DFT results

Ca2PdAuP2 in P-6m2; rVV10; V/N 21 Å³ per atom
AlScN₂ in P4̄m2, tetragonal; PBEsol; lowest zone-center optical phonon frequency (negative if imaginary) 268.6 1/cm; κ_l,avg (300 K) 82.18 W/mK; lattice thermal conductivity perpendicular to the c axis at 300 K 94.73 W/mK; average lattice thermal conductivity of the isotopically pure crystal at 300 K 82.24 W/mK
CaNiOS in Cmc21; r2SCAN; electronic density of states near the Fermi level (within about 0.4 eV) 0.803 states/eV per atom; highest Γ-point phonon frequency of the simulation cell 520.4 1/cm
Ag₂HgSnS₂TeSe in P1, triclinic; LAK (remark: doubtful: it includes the strain energy of another functional's geometry); enthalpy of formation -0.3 eV/atom
LiSbTe₂ in R3̄m, rhombohedral; PET-OMAD-S+D3(BJ) (machine-learned potential); bulk modulus B 42 GPa
potassium tungstate in I4̄2m, tetragonal; r2SCAN (remark: without LO-TO splitting); highest optical phonon frequency at Γ 937 1/cm; vs observed: K2WO4 (C2/m): highest zone-centre phonon = 927 cm⁻¹ (powder, Raman spectroscopy)
magnesium carbonate in P321, trigonal, uniaxial strain ε = +2% along [0001]; evGW0@r2SCAN; theoretical band gap E_g 8.8 eV
YAuOSe in Cmme, orthorhombic; rev-vdW-DF2 (remark: doubtful: it includes the strain energy of another functional's geometry); enthalpy of formation -2.0 eV/atom
Pt3Au6ZnHg2 in Cmm2, -2% biaxial strain in the (100) plane; r2SCAN (remark: doubtful); E_strain 4.771 meV per atom
Sc₂YGaN₄ in C2/m, monoclinic; r2SCAN; mean distance between the yttrium site and the 6 closest atoms 2.345 Å
YScCu in I4mm; HSE06; theoretical band gap E_g 0.0 eV
In₂AlBAs₄ in Amm2, orthorhombic; MACE-MPA-0+D3(BJ) (machine-learned potential); lowest zone-center optical phonon frequency (negative if imaginary) 48.12 1/cm
Pt2Cu5Ni in I4/mmm, -2% biaxial strain in the (100) plane; PBEsol (remark: without LO-TO splitting); highest optical phonon frequency at Γ 283 1/cm
sodium diselenide in P6̄2m, hexagonal; HSE06; electronic density of states near the Fermi level (within about 0.4 eV) 0.267 states/eV per atom
MgTa₂Zr in P4mm, tetragonal; HSE06; theoretical band gap E_g 0.0 eV
TaN in P-62m, at 6 GPa; HISS; V/N 11 Å³ per atom; vs observed: TaN (P-62m) at ambient pressure: volume = 11.34 Å³/atom (diffraction)